Benchmark for C2H6N4S2 (C2/c)

Volume: calculated: r2SCAN+rVV10 10.76 Å³/atom | measured: 11.44 Å³/atom (diffraction)